DFT results

At the DFT-PBEsol level, InGa2As2Sb [P3m1] (+1.2% uniaxial strain along [1-100]) shows an a-axis length of 4.235 Å, a unit-cell edge length c of 10.39 Å, a ρ of 5.457 g/cm³, an average nearest-neighbor distance ⟨d$_{NN}$⟩ of 2.544 Å, a distance from gallium to the closest atom in its first coordination shell of 2.467 Å and a maximum distance from Ga to its first-shell neighbors of 2.645 Å.
According to DFT-r2SCAN, tetragonal AsFIn$_2$ [No. 129] (remark: doubtful: it includes the strain energy of another functional's geometry) has an E$_f$ of -0.94 eV per atom.
According to PET-OMat-S (machine-learned potential), Nb4TaN5 [I4/mmm] (remark: without LO-TO splitting) has an ω$_{max}$(Γ) of 567 cm-1.
According to DFT-PBE, tetragonal AsPPbZn$_2$ [No. 99] has a cell volume per atom of 24.1 Å³ per atom.
According to PBE0@PBE, monoclinic ordered KNaSi$_{0.25}$Ge$_{0.75}$As$_2$ [No. 5] ((001) plane strained biaxially by -2.4%) has a calculated lowest direct bandgap of 2.132 eV.
At the DFT (LDA) level, NbSn2S6 [P-3m1] (remark: without LO-TO splitting) shows an ω$_{max}$(Γ) of 376 cm-1.
According to rVV10, monoclinic BN$_2$Sc [No. 8] (remark: doubtful: the result may have an error that comes from the set-up or the analysis) has an average Sc-site bond length (first coordination sphere) of 2.134 Å.
According to GW (G0W0 from PBE), tetragonal ordered In$_{0.5}$Ga$_{0.25}$Al$_{0.25}$P [No. 115] (+1% biaxial strain in (001), no Poisson relaxation) has a calculated bandgap of 1.84 eV. Measurements on unstrained In0.5Ga0.25Al0.25P (alloy, F-43m) find a band gap of 2.25 eV (disordered alloy, at direct-indirect crossover composition).
According to DFT-PBE, tetragonal ordered PbZr$_{0.5}$Ti$_{0.5}$O$_3$ [No. 99] (ε = -3% along [110], all other strain components zero) has a conduction-band effective mass of 0.80 m0.
According to DFT (LDA), trigonal CInSSc [No. 156] has an E$_f$ of -0.35 eV per atom.
At the DFT-PBEsol level, BaSrNbTiO6 [P4mm] (+2.4% biaxial strain in the (001) plane) shows a cell volume per atom of 13.2 Å³ per atom.
At the DFT-PBEsol level, trigonal Co$_3$Cu$_2$ [No. 164] shows a magnetic moment of 0.92 Bohr magnetons per atom.
At the SevenNet-l3i5 (machine-learned potential) level, orthorhombic S$_4$SnTi [No. 74] shows an arithmetic mean of the Voigt and Reuss shear moduli of 20.65 GPa and an E$_{VRH}$ of 52.70 GPa.
At the DFT-PBE level, CsCl-type ruthenium monosilicide [No. 221] (remark: without LO-TO splitting) shows an ω$_{max}$(Γ) of 222 cm-1.
According to PBE+D3(BJ), monoclinic GaSbSe$_2$Te [No. 8] has a density of states N(E) averaged over approximately E$_F$ ± 0.2 eV of 0.324 states/eV per atom.
According to DFT-PBE, rhombohedral ordered Sr$_{0.5}$Ca$_{0.5}$O [No. 166] (ε = +2.4% along [0001], all other strain components zero) has a conduction-band effective mass of 0.56 m0.
According to RPBE, monoclinic lutetium pyrosilicate [No. 12] has a calculated lowest direct bandgap of 5.017 eV. Experiment gives it an optical gap of 7.15 eV (10 K, exciton peak in synchrotron VUV luminescence excitation).
At the DFT-PBE level, zinc-blende InSb [F-43m] (+1% uniaxial strain along [001]) shows a strain energy of 0.274 meV per atom and a longitudinal stress in uniaxial tension (+) or compression (−) of 0.355 GPa.
At the DFT (LDA) level, GaZn [P4/mmm] (on the lattice of AgZn) (remark: without LO-TO splitting) shows an ω$_{max}$(Γ) of 151 cm-1.
At the DFT-PBE level, TaSbO5 [Pm] shows a calculated bandgap of 1.57 eV.
According to PET-OMAD-S (machine-learned potential), trigonal ordered Cd$_{0.75}$Zn$_{0.25}$Se$_{0.75}$Te$_{0.25}$ [No. 156] has an arithmetic mean of the Voigt and Reuss shear moduli of 15.82 GPa, an E$_{VRH}$ of 42.97 GPa, a C$_{11}$ of 71.59 GPa, a C$_{12}$ of 42.14 GPa, a C$_{13}$ of 34.82 GPa and a C$_{33}$ of 87.84 GPa.
At the DFT-PBEsol level, NiSi2 [Fm-3m] (+3% biaxial strain in the (110) plane) shows a calculated bandgap of 0.00 eV.
At the PET-OMAD-S (machine-learned potential) level, beta-tin nitride shows a cell volume per atom of 16.6 Å³ per atom.
At the revPBE level, HfZrWSe6 [P3m1] (remark: doubtful: it includes the strain energy of another functional's geometry) shows an E$_f$ of -0.86 eV per atom.